In the lab, the (110) surface of ZnS (F-43m) shows an electron affinity of 3.8 eV ((110) face, photoemission ionisation energy minus band gap). According to PBEsol+D3(BJ), a (110) slab of sphalerite (ZnS) (17.0 Å film) has an electron affinity of 3.78 eV.

Measurements on NaCl (Fm-3m) find an electron affinity of 0.5 eV. According to DFT (PBEsol), a (110) slab of rock salt NaCl (15.8 Å film) has an electron affinity of 1.88 eV.

According to DFT (PBE), a (11-20) slab of ordered ZnS0.5Se0.5 (P3m1, #156) (4.0 Å film) has an electron affinity of 3.26 eV.

According to PBE0@PBE, an isolated sheet of ordered In0.5Ga0.5S (R3m, #160) (2 layers) (remark: doubtful) has an electron affinity of 3.64 eV.

At the DFT (PBE) level, a (100) slab of rutile GeO2 (P4_2/mnm, #136) (6.7 Å film) shows an electron affinity of 6.30 eV.

Experimentally, ZrO2 (phase not stated) has an electron affinity of 2.07 eV. At the DFT-LDA level, a (001) slab of baddeleyite (ZrO2) (10.4 Å film) shows an electron affinity of 3.90 eV.

According to PBE0, an isolated sheet of NbMoReS6 (Cm, #8) (2 layers) (remark: doubtful) has an electron affinity of 4.17 eV.

According to HSE06 hybrid DFT, a (001) slab of ordered Zr0.5Ti0.5O2 (P2/c, #13) (5.1 Å film) has an electron affinity of 2.75 eV.

At the DFT (PBE) level, a (11-20) slab of NaYF4 (R-3m, #166) (7.7 Å film) shows an electron affinity of 1.29 eV.

At the HSE06@PBE level, a sheet of MoSSe (Pnma) (2 layers) shows an electron affinity of 3.68 eV.

At the PBE+D3(BJ) level, a sheet of In4Se3S (Cm) (2 layers) (remark: doubtful) shows an electron affinity of 4.55 eV.

According to HSE06@PBE, a (11-20) slab of PbCdS2 (R-3m, #166) (8.0 Å film) has an electron affinity of 3.30 eV.

At the DFT (PBE) level, I substituting for Br in a sheet of Ge2PBr (1 in 8) (remark: doubtful) shows an electron affinity of 3.85 eV.

At the HSE06@PBE level, a (11-20) slab of Mg2ZnS3 (P-3m1, #164) (9.1 Å film) shows an electron affinity of 3.65 eV.

At the HSE06 hybrid DFT level, a (110) slab of Pb2OFCl (Cmme, #67) (8.0 Å film) shows an electron affinity of 2.68 eV.

According to DFT (PBE), a sheet of WS3 (P4/ncc) (1 layer) has an electron affinity of 4.69 eV.

At the HSE06 hybrid DFT level, a (001)-oriented film of ordered Sn0.5Ge0.5O2 (about 8 Å thick ({101} on the underlying tetragonal axes)) shows an electron affinity of 5.99 eV.

At the PBE0@PBE level, a (010) slab of PbCl2-type BaCl2 (7.0 Å film) shows an electron affinity of 1.17 eV.

According to DFT (PBEsol), a (010) slab of CdZn2SSe2 (Cm, #8) (8.1 Å film) has an electron affinity of 4.13 eV.

At the r2SCAN meta-GGA level, a (001) slab of YNbO4 (P2/c, #13) (10.6 Å film) shows an electron affinity of 3.69 eV.

According to DFT (PBEsol), a (100) slab of Si2CGe (Pmn2_1, #31) (8.4 Å film) has an electron affinity of 4.45 eV.

At the r2SCAN meta-GGA level, a neutral Se-site vacancy in a sheet of GaSe (36-atom cell) shows an electron affinity of 4.63 eV.

Experimentally, Sb2Se3 (Pnma) has an electron affinity of 4.15 eV. According to r2SCAN+D3(BJ), an isolated sheet of Sb2Se3 (Pnma, #62) (2 layers) has an electron affinity of 4.18 eV.

At the PBE+D3(BJ) level, an isolated sheet of SnPt2Se6 (C2/m, #12) (2 layers) shows an electron affinity of 4.68 eV.

According to HSE06@PBE, a (11-20) slab of InAlO3 (R3m, #160) (11.4 Å film) has an electron affinity of 4.40 eV.

According to DFT-LDA, an isolated sheet of ordered WS0.5Se1.5 (C2/m, #12) (1 layer) (remark: doubtful) has an electron affinity of 3.68 eV.

At the HSE06@PBE level, a (001) slab of KNa2SbS4 (I-42m, #121) (3.9 Å film) shows an electron affinity of 3.46 eV.

According to DFT (PBEsol), a (110) slab of zinc blende AlP (F-43m, #216) (11.6 Å film) has an electron affinity of 4.60 eV.

At the DFT (PBE) level, an isolated sheet of AsPTe3 shows an electron affinity of 4.12 eV.

In the lab, Ta2O5 (phase not stated) shows an electron affinity of 3.3 eV. According to DFT (PBEsol), a (010) slab of Ta2O5 (Cmmm, #65) (6.5 Å film) has an electron affinity of 3.73 eV.

At the DFT (PBEsol) level, a (11-20) slab of Pb4SnSeTe4 (R3m, #160) (4.5 Å film) shows an electron affinity of 3.67 eV.

At the DFT (PBE) level, a (001) slab of Na3HF2 (C2/m, #12) (12.7 Å film) shows an electron affinity of 0.76 eV.